monoclinic Al3 Au2 Sc3 Zn1 (Cm)
functional: HISS+SOC
remark: doubtful: it includes the strain energy of another functional's geometry
energy of mixing from Sc3Au2Zn4 and Sc3Au2Al4 in the C2/m structure: -16.30 meV/atom

tetragonal N1 Ti1 V2 (P4/nmm), (100) surface, 6.0 Å film
functional: r²SCAN+D3(BJ)-ATM
surface energy: 3.22 J/m²

orthorhombic Si6 Ta5 V5 (Amm2), neutral Ta vacancy defect (next to 5 Si, 6 Ta and 4 V), 32-atom cell, from the pure elements
functional: MACE-MPA-0 (machine-learned potential)
formation energy: 3.00 eV

ScAl2B3N6 (Cm), Zn substituting for Al (site 2 of 2), 1 in 6
functional: GAM
computed widest gap near the Fermi level: 2.336 eV
computed gap between filled and empty levels: 0.050 eV

Na4LiSbO5 (Cm)
functional: SCAN
remark: doubtful: it includes the strain energy of another functional's geometry
formation energy: -1.79 eV per atom

TeSe2 (C2/m), sheet, 4 layers
functional: DFT-LDA
mean electron effective mass: 0.19 electron masses

orthorhombic Co2 Y6 Zn1 (Immm), Hf substitutional on Y (13-fold site), 1 in 24
functional: r2SCAN meta-GGA
substitution energy: 0.30 eV

orthorhombic C3 Ge1 Si4 (Pmc21)
functional: r2SCAN meta-GGA
formation energy: 0.02 eV per atom

trigonal Se7 Ta1 Te1 W3 (P3m1)
functional: r²SCAN+D3(BJ)
formation energy: -0.59 eV per atom

trigonal Al8 Ca3 Y1 (P3m1), neutral B interstitial, 36-atom cell, from the pure elements
functional: DFT (PBEsol)
formation energy: 1.60 eV

monoclinic Ag1 Cl3 Na2 (C2/m)
functional: r2SCAN meta-GGA
shear modulus (Hill average): 14.41 GPa
Young's modulus (Hill average): 37.93 GPa
Poisson's ratio (Hill average): 0.316
longitudinal speed of sound in a polycrystal: 4.023 km/s
transverse speed of sound in a polycrystal: 2.086 km/s
elastic Debye temperature: 249.0 K

sphalerite-type CdTe
functional: DD-r²SCANH
computed widest gap near the Fermi level: 1.651 eV
computed gap between filled and empty levels: 1.651 eV
experimental value: band gap = 1.45 eV (cubic)

Ba2YSnO6 (Fm-3m), S substituting for O, 1 in 18
functional: r²SCAN-L
density of states within about 0.4 eV of the Fermi level: 0.513 states/eV per atom

monoclinic Au1 Pd3 Sr4 Zn4 (Pm)
functional: r2SCAN meta-GGA
density of states within about 0.4 eV of the Fermi level: 0.440 states/eV per atom
shear modulus (Hill average): 22.56 GPa
Young's modulus (Hill average): 59.88 GPa
energy of mixing from SrPdZn and SrAuZn in the Pnma structure: 3.192 meV/atom
Poisson's ratio (Hill average): 0.327
longitudinal speed of sound in a polycrystal: 3.563 km/s

stannite Cu2CdSnSe4
functional: PBEsol0
remark: doubtful
computed widest gap near the Fermi level: 1.073 eV
experimental value: band gap = 0.9 eV (stannite, 298 K)

RhSeI (P21/m)
functional: rev-vdW-DF2
formation energy: -0.48 eV per atom

Co3NiPt4 (I4/mmm)
functional: EAM (force field)
transverse speed of sound in a polycrystal: 1.968 km/s
elastic Debye temperature: 282.3 K

orthorhombic As2 Sc3 (Pnma)
functional: DFT (PBEsol)
formation energy: -1.22 eV per atom

hexagonal Cd3 S2 Te1 (P63mc)
functional: DFT (PBEsol)
formation energy: -0.51 eV per atom

tetragonal Ga6 Mg1 Sc1 (P4/mmm), Cd substitutional on Ga (site 1 of 2), 1 in 24
functional: r2SCAN meta-GGA
density of states within about 0.4 eV of the Fermi level: 0.374 states/eV per atom

In2Ga3P2Sb3 (Cm), (010) surface, 6.4 Å film
functional: r²SCAN+D3(BJ)-ATM
electron affinity: 4.60 eV

SrGeOSe2 (P212121), (100) surface, 7.0 Å film
functional: DFT (PBEsol)
surface energy: 0.45 J/m²

orthorhombic Al3 Hf2 Ti2 (Cmmm), Sc substitutional on Hf, 1 in 8
functional: r2SCAN meta-GGA
lattice constant a: 5.253 Å
lattice constant b: 9.097 Å
lattice constant c: 5.160 Å
mean distance from the doped site to its 15 nearest neighbours: 3.121 Å
change in volume per atom: 0.264 %

rhombohedral Ba2 Bi1 O6 Ta1 (R-3)
functional: LC-ωPBE
computed widest gap near the Fermi level: 8.527 eV
computed gap between filled and empty levels: 8.527 eV
experimental value: Ba2 Bi1 O6 Ta1 (R-3): band gap = 3.2 eV (film, 40 nm, optical absorption)

monoclinic I1 S1 Sb1 (C2/m), Se substitutional on I, 1 in 12
functional: rVV10
substitution energy: 1.67 eV

Heusler ScCu2Ga, (110) surface, 4.3 Å film
functional: DFT (PBEsol)
surface energy: 1.49 J/m²

monoclinic ordered In0.375Al0.625N (Cm), neutral N vacancy defect (site 1 of 8), 48-atom cell
functional: HSE06 hybrid DFT
computed widest gap near the Fermi level: 3.042 eV
computed gap between filled and empty levels: 0.000 eV

monoclinic Hf1 S9 Se1 Sn4 (Cm), isolated sheet, 1 layer
functional: r²SCAN+D3(BJ)-ATM
mean electron effective mass: 0.83 electron masses

monoclinic Hg1 K1 Se1 (C2/m), (001) surface, 21.7 Å film
functional: WC
remark: doubtful: it includes the strain energy of another functional's geometry
surface energy: 0.15 J/m²

monoclinic Al4 Hg1 Sb4 Te1 (Cm)
functional: r2SCAN meta-GGA
volume: 30.6 Å³ per atom

monoclinic ordered CdS0.75Te0.25 (Cm), (010) surface, 8.5 Å film
functional: HSE06 hybrid DFT
ionization potential: 6.35 eV

Hf3TiVN5 (R3m), neutral Hf vacancy (site 2 of 3), 40-atom cell
functional: r²SCAN+D3(BJ)
density of states within about 0.4 eV of the Fermi level: 0.391 states/eV per atom
spin polarisation near the Fermi level: 27.18 %
net spin moment of the cell: 7.17 μB
largest spin moment on one atom: 1.639 μB